Simulation summary

KLi₂S₄Sb [I4̄2m, #121] was studied in DFT (PBEsol), where its volume equals 23.3 Å³ per atom.
Y2In2GaN5 [R-3m] (-2.25% biaxial strain in the (10-10) plane, other dimensions held) was studied in evGW0@r2SCAN, where its calculated band gap equals 2.35 eV.
Within hybrid DFT (HSE06), Ag₂NiO₄Pd [P2/m, #10] (+1% (001) biaxial strain) is found to have a calculated smallest direct gap of 1.621 eV.
L12 Pt3Sn [Pm-3m] (+2% biaxial strain in the (001) plane) was studied in DFT (PBEsol), where its lowest optical phonon at the zone centre (negative if imaginary) equals 73.46 cm⁻¹.
Within BEEF-vdW, ordered Mg₀.₅Hg₁.₅IrCu₃ [R3m, #160] is found to have a density of states within about 0.4 eV of the Fermi level of 0.435 states/eV per atom and an energy of mixing from Mg2IrCu3 and Hg2IrCu3 in the R-3m structure of -16.72 meV/atom.
AgAlSeS [I212121] was studied in DFT (PBEsol), where its mean electronic relative permittivity equals 6.746 and its long-wavelength refractive index (mean over directions) equals 2.597.
Within BEEF-vdW, MoNi5 [P-62m] is found to have a formation energy of -0.03 eV per atom.
Within TASK, CdZn2S2Se [C222] (+1% biaxial strain in the (001) plane) is found to have a calculated band gap of 2.18 eV.
Within DFT (r2SCAN), BGeTa₂ [P6₃/mmc, #194] is found to have a density of states within about 0.2 eV of the Fermi level of 0.419 states/eV per atom.
Within DFT (r2SCAN), AlCTaTi [P6̄m2, #187] is found to have a formation energy of -0.77 eV per atom.
Within DFT (PBEsol), MgHgSe2 [P4/mmm] is found to have a volume of 21.8 Å³ per atom.
Within r2SCAN+rVV10, CuTa₃Zn₂ [P4/mmm, #123] is found to have a density of states within about 0.2 eV of the Fermi level of 0.485 states/eV per atom.
Within DFT (PBEsol), GeHfO₈Pb₂ [Cmmm, #65] is found to have a calculated smallest direct gap of 0.355 eV.
Within evGW0@r2SCAN, KMg₄Sb₃ [R3̄m, #166] is found to have a calculated smallest direct gap of 1.811 eV.
Within r2SCAN+rVV10, Co₃Ga₂Mn [P2/m, #10] is found to have a net magnetic moment of 0.92 μB per atom.
Within DFT (LDA), Na₂PRb [R3̄m, #166] is found to have a volume of 26.7 Å³ per atom.
Rb2ZnSnTe4 [I-42m] was studied in PBE0 (remark: without LO-TO splitting), where its highest zone-center phonon frequency equals 205 cm⁻¹.
Within DFT (LDA), AuF₄Na [I4/mcm, #140] (remark: doubtful: it includes the strain energy of another functional's geometry) is found to have a formation energy of -1.88 eV per atom.
Within TPSS, NSn₄ [Cmmm, #65] is found to have a volume of 22.9 Å³ per atom.
F₃RbTa [Pm3̄m, #221] (-0.75% (001) biaxial strain) was studied in hybrid DFT (HSE06) (remark: without LO-TO splitting), where its highest zone-center phonon frequency equals 444 cm⁻¹.
Within DFT (r2SCAN), AsCsH₂ [C2, #5] is found to have a lowest optical phonon at the zone centre (negative if imaginary) of 45.84 cm⁻¹, a mean electronic relative permittivity of 3.717 and a long-wavelength refractive index (mean over directions) of 1.928.
CuNbRhRu [Pmmm, #47] was studied in SCAN, where its volume equals 13.9 Å³ per atom.
tetragonal rutile O₂V (at a pressure of 10 GPa) was studied in DFT (LDA), where its volume equals 9.1 Å³ per atom. When O2V (P42/mnm) at ambient pressure is measured, the volume is 9.77 Å³/atom (diffraction).
Within PET-OMat-S (machine-learned potential), PdPt₂Sb₂ [R3̄m, #166] ([11̄00] axis strained uniaxially by -2%) is found to have an energy relative to the unstrained cell of 1.260 meV/atom and a uniaxial stress, positive in tension of -1.066 GPa.